First-principles data

[DFT (PBEsol)] Nb2Ru in P-3m1, at 6 GPa (remark: without LO-TO splitting): highest Γ-point phonon frequency = 259 cm^-1
[PET-OMat-S (machine-learned potential)] Cd3SSe3Sn in R3m: formation energy = -0.47 eV per atom
[HSEsol] YAu5 in F-43m: DOS within ~0.2 eV of EF = 0.487 states/eV per atom
[DFT-LDA] F6TlV in R-3m (remark: without LO-TO splitting): highest Γ-point phonon frequency = 665 cm^-1
[mBEEF] CuNi4Sc in F-43m: DOS within ~0.2 eV of EF = 0.938 states/eV per atom
[GW (G0W0@r2SCAN)] Ga2P2Sr in P63/mmc: theoretical E_gap = 0.76 eV
[rVV10] PtS4Se2V2 in P3m1, at the lattice parameters of Sn2PtS4Se2: total magnetic moment per atom = 0.25 μB per atom
[LAK] GeSnTe2 in P4/mmm (remark: doubtful: the cell and its end members may not have kept one structure): enthalpy of mixing ΔH_mix from the Fm-3m end members SnTe and GeTe = 25.72 meV per atom
[LAK] Al2PtTi in P4/mmm, at the lattice parameters of TiNiAl2: DOS within ~0.2 eV of EF = 0.301 states/eV per atom, mean carrier speed at the Fermi energy = 4.774 10⁵ m/s
[DFT (PBEsol)] GeO8Si3 in P1: volume = 16.2 Å^3/atom
[r2SCAN meta-GGA] Cd2Ti3 in R-3m (remark: without LO-TO splitting): highest Γ-point phonon frequency = 224 cm^-1
[CAM-B3LYP] Se2Te in R-3m: theoretical E_gap = 2.42 eV
[DFT (PBEsol)] Hg2SeTe5Zn4 in P3m1: bulk modulus = 48 GPa
[DFT-LDA] PSbZn in P3m1: DOS within ~0.2 eV of EF = 0.376 states/eV per atom, mean carrier speed at the Fermi energy = 8.171 10⁵ m/s
[rVV10] ZnGaN2 in P-4m2: DOS within ~0.4 eV of EF = 0.514 states/eV per atom
[DFT-LDA] AlTaW6 in P4/mmm (remark: doubtful): DOS within ~0.2 eV of EF = 0.752 states/eV per atom
[SevenNet-l3i5+D3(BJ) (machine-learned potential)] Rb2SrOsO6 in Fm-3m: longitudinal sound velocity vl (polycrystalline) = 4.639 km s⁻¹, isotropic aggregate VS = 2.533 km s⁻¹, elastic-constant Debye temperature TD = 330.2 K
[r2SCAN meta-GGA] NbSiTa2 in Ama2, +1% (010) biaxial strain: longest Nb–neighbour distance in the first coordination sphere = 3.181 angstrom, (010) out-of-plane strain = -0.956 %
[DFT (PBEsol)] Rh2YZn3 in P6/mmm: bulk modulus = 135 GPa
[vdW-DF2] Al3CuSc3Si2 in P-62m: DOS within ~0.2 eV of EF = 0.546 states/eV per atom
[evGW@r2SCAN] LaAlH6 in Fm-3m: theoretical Eg (direct) = 6.125 eV
[r2SCAN meta-GGA] Ca2La2O2S3 in C2/m (remark: doubtful): harmonic mean of the directional hole effective masses = 1.029 m_e
[r2SCAN meta-GGA] Co2Ge2La in I4/mmm: formation energy = -0.52 eV per atom
[DFT (PBEsol)] Ca2SSe in R-3m, -1.5% strain applied along the [0001] axis: theoretical E_gap = 1.93 eV
[HSE06 hybrid DFT] AsC2SiTa4 in P-6m2: formation energy = -0.69 eV per atom
[PET-OMat-S+D3(BJ) (machine-learned potential)] FHg in I4/mmm: volume = 19.1 Å^3/atom; vs experiment: volume = 18.25 Å³/atom (diffraction)
[DFT (PBEsol)] Al2Si2Ti in P-3m1: DOS within ~0.2 eV of EF = 0.322 states/eV per atom, Hill-averaged shear modulus GH = 42.57 GPa, E_VRH = 111.7 GPa, single-crystal elastic constant C11 = 146.7 GPa, single-crystal elastic constant C12 = 84.66 GPa, single-crystal elastic constant C13 = 66.79 GPa
[HSE06+BSE] BaO6Sc2Sn in R3, at the lattice parameters of Sc2PbSnO6: BSE refractive index at 589 nm = 2.129
[DFT (PBEsol)] AsMg2Sb3Zn4 in Cm: mean interatomic distance between arsenic and its 7 nearest neighbouring atoms = 2.690 angstrom, mean interatomic distance between antimony and its 7 nearest neighbouring atoms = 2.828 angstrom
[r2SCAN meta-GGA] Ba2ScTiO6 in Fm-3m, on the lattice of Ba2ScSnO6: average nearest-neighbor distance ⟨dNN⟩ = 2.206 angstrom, avg. NN distance at the Ti site (6 neighbors) = 2.003 angstrom
[r2SCAN+D3(BJ)-ATM] Bi2HfMgO6 in R3: lowest zone-center optical phonon frequency (negative if imaginary) = 72.86 cm^-1, one-third of the trace of the high-frequency dielectric tensor = 5.227, directionally averaged long-wavelength refractive index = 2.286, birefringence Δn (ne − no) = -0.056
[DFT (PBEsol)] LiMgNaS2 in P3m1: bulk modulus = 38 GPa